Crystal  Space group  Case  Theory  Calculated energy band gap [eV]  measured
zincblende CdS  F$\bar{4}$3m  -  rev-vdW-DF2  0.94  band gap = 2.4 eV (zincblende, 300 K, direct)
gahnite (ZnAl$_{2}$O$_{4}$)  -  -  HSE06  5.95  -
Nb$_{3}$Se$_{5}$Cl$_{7}$  P2$_{1}$/m  after r2SCAN+rVV10 structural relaxation  HSE06 with spin-orbit coupling  2.00  band gap = 1.49 eV (monoclinic, 300 K)
chalcopyrite CdGeAs$_{2}$  I$\bar{4}$2d  after r2SCAN+rVV10 structural relaxation  HSE06  0.51  band gap = 0.54 eV (chalcopyrite)
Li2CdGeS4  Pmn21  on the r2SCAN structure  r²SCANh  3.46  band gap = 3.1 eV (powder, diffuse reflectance)
ZnSO$_{4}$·7H$_{2}$O  P2$_{1}$2$_{1}$2$_{1}$  -  r²SCAN0  7.96  -
LiClO$_{4}$  Pnma  -  HSEsol  8.58  -
RbY(TeO$_{3}$)$_{2}$  Pnma  -  B3LYP  5.04  -